First-principles data

- ZrWSi₂ (Pmc2₁, orthorhombic): r²SCAN density of states within about 0.2 eV of the Fermi energy 0.545 states/eV per atom
- InGa5Te6 (Cm), sheet, 2 layers: r2SCAN+rVV10 computed lowest direct band-gap energy E_dir 1.617 eV
- AlTiY₂N₄ (P4̄2m, tetragonal): GGA-PBE density of states within about 0.4 eV of the Fermi energy 0.314 states/eV per atom
- Ga₅N₂P₂As (R3m, rhombohedral): GGA-PBE (remark: doubtful: it includes the strain energy of another functional's geometry) ΔHf -0.14 eV/atom
- ordered Hf₀.₂₅Zr₀.₇₅N (P1̄, triclinic), neutral N vacancy (next to 2 Hf and 4 Zr), pure-element reservoirs, 32-atom supercell: TPSS (remark: doubtful: it includes the strain energy of another functional's geometry) energy of formation 3.38 eV
- Ru2CoRh3 (P3m1): PET-OMat-S (machine-learned potential) (remark: doubtful: the cell and its end members may not have kept one structure) formation energy referenced to the P3̄m1 phases of RuCo₂ and RuRh₂ 17.47 meV/atom
- digold trioxide (Fdd2, orthorhombic), (010) surface plane, film 9.6 angstroms in thickness: GGA-PBE (remark: doubtful: it includes the strain energy of another functional's geometry) surface energy γ 1.11 J m-2
- NaTl-type ZnLi (Fd3̄m, cubic), (111) surface plane, film 3.5 angstroms in thickness: GGA-PBEsol density of states within about 0.2 eV of the Fermi energy 0.273 states/eV per atom
- Hf₃TiC₃N (R3m, rhombohedral), neutral Hf vacancy (site 1 of 3), supercell size: 32 atoms: LDA density of states within about 0.4 eV of the Fermi energy 0.248 states/eV per atom
- Ga₂AlP₃ (Cmc2₁, orthorhombic), (100) surface plane, film 17.5 angstroms in thickness: rSCAN computed electronic band gap 1.90 eV
- Bi₂AsSb₃Se₄Te₅, nanosheet: HSE (remark: doubtful: it includes the strain energy of another functional's geometry) mixing enthalpy ΔH_mix with respect to Bi₃Sb₃Se₄Te₅ and As₃Sb₃Se₄Te₅ in the same 2D structure 10.12 meV/atom
- ZnO (P42/mnm): LDA a-axis length 5.457 Å, lattice parameter c 3.214 Å
- L21 AlRu₂Ta, (110) surface plane, film 8.7 angstroms in thickness: GGA-PBEsol density of states within about 0.2 eV of the Fermi energy 0.551 states/eV per atom
- Sb2SeTe2 (C2/m): GGA-PBEsol computed electronic band gap 0.00 eV; vs measured: Sb2SeTe2 (alloy, R-3m): band gap = 0.38 eV (4.2 K, infrared transmission)
- GaIn₅Pt₃ (I4̄m2, tetragonal), (100) surface plane, film 4.5 angstroms in thickness: GGA-PBE density of states within about 0.2 eV of the Fermi energy 0.607 states/eV per atom
- Mn3Sn (P63/mmc), (0001) surface, 4.2 Å film: GGA-PBE net magnetic moment μ 2.31 μ_B/atom
- ordered CdSe₀.₄Te₀.₆ (Cm, monoclinic), (010) surface plane, film 4.6 angstroms in thickness: GGA-PBE nearest-neighbor distance averaged over all atoms 2.671 Å, slab thickness d between the centres of the outermost atoms 3.040 Å, minimum interatomic distance 2.604 Å
- ordered In₁.₅Ga₀.₅O₃ (R3, rhombohedral), neutral In vacancy (site 2 of 3), pure-element reservoirs, 40-atom supercell: GGA-PBE energy of formation 8.03 eV
- Si₉C (R3m, rhombohedral), B on the C site, 1 out of 4: r²SCAN density of states within about 0.4 eV of the Fermi energy 0.083 states/eV per atom
- Cd₄MgSTe₄ (Cm, monoclinic): MACE-MPA-0 (machine-learned potential) lowest optical-branch frequency at the BZ center (negative for an imaginary mode) 31.34 cm^-1
- TaSiC₂ (P3m1, trigonal), N on the C site (next to 3 Si and 1 Ta), +4.5% biaxial strain in the (0001) plane (indexed on the ordered cell), 5.56% N doping: GGA-PBE density of states within about 0.4 eV of the Fermi energy 0.408 states/eV per atom
- elemental iron (Fm3̄m, cubic), (001) surface plane, film 8.5 angstroms in thickness: LDA (remark: doubtful) surface energy γ 4.24 J m-2; vs measured: Fe (δ, Im-3m): mean surface energy = 2.08 J/m² (solid at melting point)
- PtNiGeSi (Pmn21), (100) surface, 5.3 Å film: GGA-PBE density of states within about 0.2 eV of the Fermi energy 0.452 states/eV per atom
- MgO (F-43m), Li substituting for Mg, 1 in 16: HSEsol computed largest spacing between adjacent energy levels near the Fermi level 4.487 eV, computed HOMO-LUMO gap 0.000 eV, total magnetic moment per cell 1 Bohr magnetons, largest local spin magnetic moment μ_spin 0.184 Bohr magnetons; vs measured: undoped MgO (magnesia, Fm-3m): band gap = 7.8 eV